Formula, Symmetry, System, lab value, Functional, Remark, Result
α-LiIO₃, -, on the r2SCAN+D4 structure, "refractive index = 1.883 (hexagonal, at 633 nm), size of the birefringence = 0.1406 (α, single crystal, at 1060 nm)", DFT-r2SCAN, "of the electrons alone, at long wavelengths", refractive index 1.88; birefringence 0.130
γ-Ge₃N₄, "Fd3̄m, cubic", -, -, B3LYP, -, calculated least direct gap 3.70 eV
Yb₂Ni₁₂P₇, "P6̄, hexagonal", -, volume = 12.36 Å³/atom (diffraction), revPBE, -, volume 12.6 Å³/atom
Nb, "Im3̄m, cubic", -, "a = 3.301 Å (bcc, 298 K)", vdW-DF-cx, -, lattice constant a 3.277 Å
B20 FeGe, "P2₁3, cubic", -, "saturation moment per atom = 0.5 μB (B20, bulk, field-saturated helimagnet)", vdW-DF3-opt2, -, net moment 0.52 μB/atom
rock-salt EuSe, Fm-3m, -, "zone-centre LO phonon = 182 cm⁻¹ (cubic, 300 K, IR measurement)", PBE+D3, "the same as its TO mode, since it is a metal in this method", LO phonon at Γ 148 cm⁻¹
wurtzite-derived BeSiN₂, -, -, -, PBE+D3, -, energy of formation -1.30 eV/atom
ZrW2O8, P213, -, volume = 17.44 Å³/atom (diffraction), DFT-r2SCAN, -, volume 17.8 Å³/atom
Y₃Al₅O₁₂ garnet, -, -, "static permittivity = 10.6 (300 K, whispering-gallery modes)", DFT (LDA), -, static permittivity 11.1
BiCdO₂Cl, "P2₁/m, monoclinic", on the r2SCAN+rVV10 structure, -, "G0W0 and the Bethe-Salpeter equation, for the lowest exciton, which may be dark or indirect", -, calculated optical gap 4.29 eV
KGaSnSe₄, "I222, orthorhombic", on the r2SCAN+rVV10 structure, "KGaSnSe4 (γ, cubic, Pa-3): band gap = 2.1 eV", DD-RSH-CAM with spin-orbit coupling, -, calculated band gap 3.30 eV
wurtzite AlN, "P6₃mc, hexagonal", -, "a = 3.112, c = 4.98 Å", vdW-DF2, -, lattice constant a 3.153 Å; lattice constant c 5.081 Å
LaV2Al20, Fd-3m, -, -, DFT-PBE, -, energy of formation -0.21 eV/atom
B20 CrSi, -, -, a = 4.62 Å (B20 (FeSi type)), HSEsol, -, lattice constant a 4.613 Å
gillespite I (BaFeSi₄O₁₀), -, -, "bulk modulus = 62 GPa (gillespite I (tetragonal), single crystal, isothermal, static compression)", "r2SCAN+D4, Reuss's bound, as under hydrostatic pressure", -, bulk modulus 86 GPa
1T-TiSe₂, "P3̄m1, trigonal", -, -, DFT (LDA), -, bulk modulus 49 GPa
ferroelectric SrBi₂Nb₂O₉, -, -, -, rVV10, without LO-TO splitting, top optical phonon 839 cm-1
Co₂Si, "Pnma, orthorhombic", -, volume = 10.89 Å³/atom (diffraction), revPBE, -, volume 10.8 Å³/atom
BaMgF₄, "Cmc2₁, orthorhombic", -, "shear modulus = 33.18 GPa (orthorhombic, 293 K, Hill average of single-crystal constants, ultrasonic pulse), Poisson's ratio = 0.269 (orthorhombic, 293 K, Hill average of measured single-crystal constants, ultrasonic pulse)", DFT-r2SCAN, -, isotropic shear modulus 34.0 GPa; isotropic Young's modulus 86.1 GPa; isotropic Poisson's ratio 0.265; elastic constant C11 142 GPa; elastic constant C12 34.9 GPa; elastic constant C13 66.7 GPa
BaV₂O₆·H₂O, "P2₁2₁2₁, orthorhombic", -, -, r2SCAN0, -, energy of formation -2.43 eV/atom
YB₆, "Pm3̄m, cubic", -, -, LAK, -, volume 9.8 Å³/atom
2MC-Sb₅O₇I, -, -, "optical gap = 3.3 eV (2MC, single crystal, 298 K, optical absorption edge)", HSEsol, -, calculated least direct gap 3.55 eV
RbFeMo₂O₈, "P3̄m1, trigonal", -, -, "r2SCAN+U, harmonic", without LO-TO splitting, top optical phonon 984 cm-1
NaNO₂, "Imm2, orthorhombic", -, -, DFT-PBE, the highest polar mode's, TO phonon at Γ 1314 cm⁻¹
FeBr₂, "P3̄m1, trigonal", -, "a = 3.74, c = 6.17 Å (CdI2 type)", BLYP, it relaxed far from the starting structure, lattice constant a 3.851 Å; lattice constant c 10.868 Å
C54-TiSi₂, -, -, "a = 4.8, b = 8.27, c = 8.55 Å (quoted from Rosenkranz and Frommeyer, on the paper's own axes)", DFT-PBEsol, -, lattice constant a 4.759 Å; lattice constant b 8.179 Å; lattice constant c 8.502 Å
α-Bi₂Mo₃O₁₂, -, on the r2SCAN structure, band gap = 2.88 eV, DFT-HSE06, -, calculated band gap 3.69 eV
LiBa₄Ta₃O₁₂, "P6₃mc, hexagonal", -, volume = 13.91 Å³/atom (diffraction), DFT-r2SCAN, -, volume 13.9 Å³/atom
BaH2, Pnma, -, formation enthalpy = -179 kJ/mol (298 K), PBE+D3, -, energy of formation -0.57 eV/atom
tellurantimony (Sb₂Te₃), -, -, "highest zone-centre phonon = 165 cm⁻¹ (rhombohedral, Raman spectroscopy)", HSEsol, without LO-TO splitting, top optical phonon 178 cm-1
MAX-phase V₂GeC, -, -, -, "PET-OMAD, harmonic, on a structure that the potential relaxed and DFT didn't", without LO-TO splitting, top optical phonon 698 cm-1
V₆O₁₃, "C2/m, monoclinic", -, "a = 11.922, b = 3.68, c = 10.138 Å (on the paper's own axes)", HSE06+D3, -, lattice constant a 11.829 Å; lattice constant b 3.624 Å; lattice constant c 10.077 Å; cell angle β 100.87 degrees